Calculated properties

According to DD-RSH-CAM with spin-orbit coupling, rhombohedral BaSrSeS (R3m) has a calculated band gap of 3.6 eV. At the DFT-PBEsol level, tetragonal ZrTiAs (I4/mmm) shows an ω_log of 23.0 meV and a twice the first moment of the Eliashberg function α²F(ω) of 154 meV². According to r2SCAN+rVV10, tetragonal RbLiSe (P4/nmm) has an orientation-averaged dn/dp of 10.30 10⁻³ per GPa, a maximum stress-optic constant C of 15.7 per TPa, a maximum acousto-optic figure of merit M_2 for longitudinal waves of 6.67 10⁻¹⁵ s³/kg and a Brillouin figure (n⁷p²/ρv)_max of 175.9 10⁻⁹ m² s/kg. According to DFT-PBEsol, hexagonal Sr₂Ag₃Sb (P6̄m2) has a ρ(300 K) of 29 micro-ohm cm. According to derived from HSE06 and from r2SCAN's bands fitted to HSE06's (with spin-orbit coupling), triclinic Pd₂ICl₃ (P1) (temperature: 300, bands: hse06, carriers: holes, doping: 19) has a calculated fundamental gap including spin–orbit effects of 1.33 eV. According to DFT-r2SCAN, hexagonal LaThTaO₆ (P6̄2c) has a maximum thickness-shear mode (TSM) coupling k² of 0.4 %, a highest e31,f of a substrate-clamped film of 0.32 C m⁻² and a maximum energy harvesting figure of merit e31,f²/ε of 0.6 GPa. According to r2SCAN+rVV10, trigonal Ba₂LaSb₂ (P3̄m1) has a formation energy of -1.2 eV atom⁻¹. According to r2SCAN, averaged at 300 K, BaTeO3 (P21/m) has a ⟨m_h*⟩ of 1.65 m₀. According to r2SCAN+rVV10, rhombohedral Mg₂PI (R3̄m) has a conduction-band density of states effective mass of 2.279 m₀, a minimum directional electron effective mass of 0.33 m₀, a m*_e along the heaviest axis of 4.048 m₀, an energy of the next band above the CBM at the same k-point, relative to the CBM of 0.14 eV, a hole density-of-states effective mass of 2.249 m₀ and a smallest principal effective mass of holes of 0.357 m₀. According to r2SCAN+rVV10, elpasolite Rb₂NaScF₆ has a magnetic moment per atom of 0.0 μ_B/atom. At the DD-r2SCANH with spin-orbit coupling level, TlHClF (Ima2) shows a bandgap difference (lowest direct − fundamental, DD-r2SCANH) of 0.00 eV. At the DFT-r2SCAN level, Bi2SeS2 (P3m1) shows a formation energy of -0.4 eV atom⁻¹. According to DFT-PBE, orthorhombic NaInF₄ (Cmc2₁) has a magnetic moment per atom of 0.0 μ_B/atom. At the DFT-r2SCAN level, trigonal Zr₂CCl₂ (P3̄m1) shows a formation energy of -1.7 eV atom⁻¹. At the DFT-PBEsol level, cubic Sr₃Ir₄Zn₄ (I4̄3m) shows a formation energy of -0.3 eV atom⁻¹. According to PBEsol, Reuss's bound at 300 K, MnP-type WP (Pnma) has a PBEsol Reuss bulk modulus K_R at 300 K of 228 GPa. At the r2SCAN+rVV10 level, NbO2(ClO2) (Ima2) shows a calculated band gap of 2.1 eV. According to DFT-r2SCAN, orthorhombic CaLaO(BO₃) (Pmm2) has a mean atomic volume of 14 Å³/atom. According to r2SCAN+rVV10, orthorhombic YBCl (Cmcm) has a lowest principal plasma energy of 0.16 eV, a flat-surface solar absorptance of 59 %, a localized surface plasmon resonance quality factor −ε_1/ε_2 at 633 nm of 0.00, a 633 nm reflectivity of 22 %, a visible light transmission (VLT) at 10 nm film thickness of 71 % and a ΔR between polarizations at 633 nm of 10 points. According to DFT-r2SCAN, cubic MgAuSb (F4̄3m) has an electron velocity at the Fermi level of 6.43 10⁵ m/s. At the r2SCAN+rVV10 level, YSeS (Cmcm) shows a mean atomic volume of 23 Å³/atom. At the r2SCAN+rVV10 level, InSn8 (Ima2) (no spin) shows a mean atomic volume of 38 Å³/atom. According to DFT-r2SCAN, ZnNi(CN)4 (P42/mcm) (remark: without LO-TO splitting) has a highest optical phonon frequency at Γ of 2273 cm^-1. In the lab, it shows a highest zone-centre phonon of 2214 cm⁻¹ (powder, Raman spectroscopy). According to DFT-r2SCAN, orthorhombic K₂BiH (Pnma) has a calculated Kane energy at the minimum direct band gap of 0.00 eV and a calculated absorption onset relative to the band gap of 0.20 eV.